With r2SCAN, we obtain for Ti3MgN4 [R-3m] a volume per atom of 9.6 Å3/atom.
Calculations on BiY2Te4 [Imma] with r2SCAN+rVV10 yield a volume per atom of 34.5 Å3/atom.
Calculations on Sn2HgMgP4 [I-42m] with r2SCAN+rVV10 yield a volume per atom of 24.9 Å3/atom.
With r2SCAN, we obtain for Al4Zn7Ag [P-3m1] a volume per atom of 15.2 Å3/atom.
With r2SCAN, we obtain for α-lead dioxide a volume per atom of 13.7 Å3/atom. When PbO2 (Pbcn) is measured, the volume is 13.49 Å³/atom (diffraction).
Calculations on CaGe2B2O6 [R-3] with HSE06 yield a volume per atom of 14.7 Å3/atom.
With r2SCAN, we obtain for Ti3Si [I-4] a volume per atom of 16.3 Å3/atom.
With r2SCAN+U, we obtain for V6Ni4Bi2Ag3NaO24 [I212121] a volume per atom of 12.1 Å3/atom.